Computed values

With DFT-PBEsol, we obtain for Pd4Cd3 [R-3] a volume of 16.2 Å³ per atom.
With PET-OMAD-S+D3(BJ) (machine-learned potential), we obtain for Ga4TeSe3 [P6_3mc] (+1.5% uniaxial strain along [1-100]) a volume of 24.3 Å³ per atom.
Calculations on WTa5Ti2 [P-4m2] with MACE-MPA-0 (machine-learned potential) yield a volume of 18.0 Å³ per atom.
Calculations on CoGaGe [Pnma] (-1.5% biaxial strain in the (001) plane) with MACE-MPA-0 (machine-learned potential) yield a volume of 14.5 Å³ per atom.
Calculations on CS2 [Cmce] (at 2 GPa) with r2SCAN+D3(BJ) yield a volume of 21.6 Å³ per atom.
With DFT-PBEsol, we obtain for Fe8Co3Pt2Ni3 [Amm2] (+1.6% biaxial strain in the (100) plane) a volume of 11.8 Å³ per atom.
With DFT-HSE06, we obtain for CaTlInPbBr6 [R3] a volume of 37.8 Å³ per atom.
Calculations on Ir3Cd7 [Im-3m] with DFT-r2SCAN yield a volume of 21.0 Å³ per atom.
With DFT-HSE06, we obtain for Y4FeRuCo2 [Pm] (-0.75% biaxial strain in the (010) plane) (remark: doubtful) a volume of 22.4 Å³ per atom.
Calculations on In5Al3N4Sb4 [R3m] with PET-OMAD-S (machine-learned potential) yield a volume of 20.3 Å³ per atom.
Calculations on Fe6Al2O [Fm-3m] with DFT-PBEsol yield a volume of 10.6 Å³ per atom.
As measured, CaAl2O4 (P21/c) at ambient pressure has a volume of 12.73 Å³/atom (diffraction). With DFT-PBEsol, we obtain for calcium ferrite-type CaAl2O4 [Pnma] (at 4 GPa) a volume of 9.2 Å³ per atom.
With BEEF-vdW, we obtain for LaPd [P63/mmc] a volume of 28.0 Å³ per atom.
Calculations on Cu3AgZn2Si2Se8 [C2] with DFT-HSE06 yield a volume of 22.2 Å³ per atom.
As measured, C26H17F2NO4 (P-1) at ambient pressure has a volume of 10.11 Å³/atom (173 K, diffraction). With HSE06+D3(BJ), we obtain for C26H17F2NO4 [P-1] (at 4 GPa) (remark: doubtful: the cell isn't fully relaxed) a volume of 8.2 Å³ per atom.
Calculations on CsRb3P2Br10 [Pmm2] (at 1 GPa) with r2SCAN+D3(BJ) yield a volume of 33.2 Å³ per atom.
Calculations on Ba2SrCu3As3 [R32] (+0.5% uniaxial strain along [11-20]) with DFT-PBEsol yield a volume of 23.4 Å³ per atom.
As measured, Bi (R-3m) has a volume of 34.99 Å³/atom (4 K, diffraction). With PET-OMAD-S (machine-learned potential), we obtain for simple cubic Bi [Pm-3m] a volume of 33.3 Å³ per atom.
Calculations on BaPb2Te3 [P-3m1] (+0.5% biaxial strain in the (0001) plane) with DFT-PBEsol yield a volume of 36.3 Å³ per atom.
With DFT-PBEsol, we obtain for Ge6SSe4Te [P3m1] a volume of 22.2 Å³ per atom.
Calculations on MgAg2MnO4 [P2/m] (-0.75% biaxial strain in the (001) plane) with DFT-HSE06 yield a volume of 11.7 Å³ per atom.
With PET-OMat-S (machine-learned potential), we obtain for Ni7Cu2 [P-31m] (at 8 GPa) a volume of 10.5 Å³ per atom.
With DFT-PBEsol, we obtain for Pd2Ni2Al [I4/mmm] a volume of 12.7 Å³ per atom.
Calculations on InGaAl3Sb5 [R3m] (R3m order with 14% unlike pairs) with PET-MAD-S 1.6 (machine-learned potential) yield a volume of 30.5 Å³ per atom.